formula	space group	system	theory	remark	volume per atom [Å³/atom]	experimental value
Sr3W2N6	I4/mmm, tetragonal	-	PET-MAD-S 1.6 (machine-learned potential)	-	14.8	-
Li2MnSiSe4	I-42m, tetragonal	biaxial ε∥ = +2.25%, (001) plane	PET-OMat-S (machine-learned potential)	-	24.0	-
AuCuAs2O2Se2	P-4m2	-	TM	-	15.2	-
ZrTe5	Cmcm	-1.5% uniaxial strain along [001]	rev-vdW-DF2	-	33.3	-
U2TlSe6	Immm	+2.4% biaxial strain in the (001) plane	PBEsol	-	26.1	unstrained U2TlSe6 (Immm): volume 26.97 Å³/atom (100 K, diffraction)
TiTaFeCo	F-43m, cubic	-	r²SCAN+rVV10	-	13.7	-
RuNiAl2	P4/mmm, tetragonal	biaxial ε∥ = +1%, (100) plane	PET-OMat-S (machine-learned potential)	-	13.0	-
ordered Ta1.5Nb0.5O5	P1, triclinic	+3% axial strain in the [100] direction	r2SCAN	-	12.2	-
AlCl2Br	C2/m, monoclinic	-	HSE06+D3	-	32.8	-
AgCuHgGeSe4	Ama2, orthorhombic	-2.4% axial strain in the [100] direction	CHGNet 0.3.0 (machine-learned potential)	-	25.9	-
Mn2C	Pnnm	spins 90° spiral	r2SCAN	doubtful	10.7	-
RbHgBr3	Pm-3m, cubic	-	optB88-vdW	-	34.8	-
Hg2Ge2PAs3	C2	+1% biaxial strain in the (001) plane	SG4	-	24.5	-
Mn5Fe2Ni7	P4/mmm, tetragonal	biaxial ε∥ = +2.4%, (001) plane	MEAM (force field)	-	11.8	-
Ti3Te	Pm-3n, cubic	+2% axial strain in the [001] direction	HSE06	-	17.2	-
C7H4BrNS	P2_1, monoclinic	at p = 4.5 GPa	rVV10	-	10.3	-
B6NP5	Pmm2, orthorhombic	biaxial ε∥ = -3%, (001) plane	HSE06	-	10.0	-
TiVNb2S8	P-3m1, trigonal	-	rVV10	-	19.3	-
Ta4AuHgC2	P-6m2, hexagonal	-	LAK	-	15.6	-
demicheleite-(I) (bismuth sulfoiodide)	-	-	rev-vdW-DF2	-	30.9	volume 29.62 Å³/atom (diffraction)
Cu2Sn2Te3	P2_1/c, monoclinic	-	rev-vdW-DF2	-	25.5	-
Ba4Al6O12S	I-43m, cubic	-	r2SCAN	-	18.7	-
fcc silver	-	biaxial ε∥ = +1.5%, (110) plane	HSE06	-	18.0	unstrained Ag (Fm-3m): volume 17.05 Å³/atom (293 K, diffraction)
Ti3Ru3Si2Ge	P-6	-	LDA	-	13.9	-
ZrTe2	Pa-3	-	rev-vdW-DF2	-	30.1	-
lead borophosphate	P3_121, trigonal	biaxial ε∥ = -1.2%, (10-10) plane	PET-OMat-S (machine-learned potential)	-	12.1	unstrained PbBPO5 (P3121): volume 11.55 Å³/atom (diffraction)
GeAs2Te4	R-3m, rhombohedral	R-3m-ordered, unlike-pair fraction 40%	rev-vdW-DF2	-	27.8	-
VMoMnGe	F-43m, cubic	-	MACE-MPA-0 (machine-learned potential)	not the ground state	13.5	-
Ti6IrBi	Pm-3, cubic	at p = 6 GPa	PBEsol+SOC	-	15.8	-
Mn2Fe2PdPt5Ni6	Fmm2, orthorhombic	-	PBEsol	-	12.6	-
Hf6MoCu	Pmmm, orthorhombic	-	BEEF-vdW	-	20.1	-
Cd2Al3GaTe8	C2	-	PET-OMAD-S (machine-learned potential)	-	31.6	-